Calculated properties

Compound & Symmetry & Case & Method & Remark & Result & measured \\
\hline
Pb$_2$ZrTiO$_6$ (100) & I4mm, no. 107 & - & r²SCAN & - & surface energy 1.0 J/m2 & - \\
HoAu$_3$Al$_7$ (10$\bar{1}$1) & R$\bar{3}$c, no. 167 & - & GGA-PBEsol & - & surface energy 1.4 J/m2 & - \\
Zn$_2$GaO$_2$N & Cmc2$_1$, no. 36 & temperature: 300 & derived from AMSET without the carriers' screening of phonons (r2SCAN's bands fitted to HSE06's, with spin-orbit coupling), and from the phonons' Boltzmann equation (r2SCAN) & - & peak figure of merit with electrons at 600 K for the lattice scaled from 300 K 0.0102 & - \\
DyO(NO$_3$) & Aem2, no. 39 & - & r2SCANh & 4f moments left out & magnetic moment 0.0 μB/atom & - \\
La$_4$Te$_7$ & P$\bar{4}$2m, no. 111 & - & r2SCAN+rVV10 & - & volume 34 Å³/atom & - \\
CrB-type ZrSi (101) & - & - & r²SCAN & - & surface energy 1.6 J/m2 & - \\
bixbyite In$_2$O$_3$ & - & - & r²SCAN & - & electrons' distance to the next band at their edge 4.43 eV; holes' least distance to the next band, among the states near their edge 0.00 eV; hole mass in the lightest direction 5.52 mₑ; hole mass in the heaviest direction 5.52 mₑ; distance from the holes' edge to the other spin's 0.00 eV; holes' distance to the next band at their edge 0.01 eV & - \\
Tb4Bi3 & I-43d & - & r2SCAN+rVV10 & - & density 10.22 g/cm³; energy above competing phases 45 meV/atom; states at Fermi level 0.57 per eV per atom & - \\
LuCuGe (11$\bar{2}$2) & P$\bar{6}$m2, no. 187 & - & r²SCAN & - & work function 3.5 eV & - \\
Cu$_3$V$_4$O$_{12}$ & Im$\bar{3}$, no. 204 & - & r²SCAN & - & shear modulus 127 GPa; Young's modulus 325 GPa & - \\
Nb3Al2N & P4132 & (111) surface & r²SCAN & - & surface energy 2.3 J/m2 & - \\
Pt$_5$InP (112) & P4/mmm, no. 123 & - & r²SCAN & - & surface energy 1.4 J/m2 & - \\
Heusler Ni$_2$TiIn & - & - & revTPSS & - & formation energy -0.4 eV/atom & formation enthalpy = -114 kJ/mol, or -0.2954 eV/atom (298 K, direct reaction calorimetry) \\
L12 TaRh$_3$ & - & - & the bands' velocities (r2SCAN, with PBEsol's spin-orbit correction) & - & plasma energy in r2SCAN, with any correction for spin-orbit coupling 5.55 eV & - \\
La$_4$Pt$_2$Bi & Cmcm, no. 63 & - & r2SCAN+rVV10 & - & formation energy -1.1 eV/atom & - \\
Sc4TaN5 & Immm & - & r2SCAN, intrinsic part, bands filled at 300 K & - & spin Hall conductivity in r2SCAN with the spin along its own flow 73 ħ/e S/cm; spin Hall conductivity in r2SCAN 28 ħ/e S/cm & - \\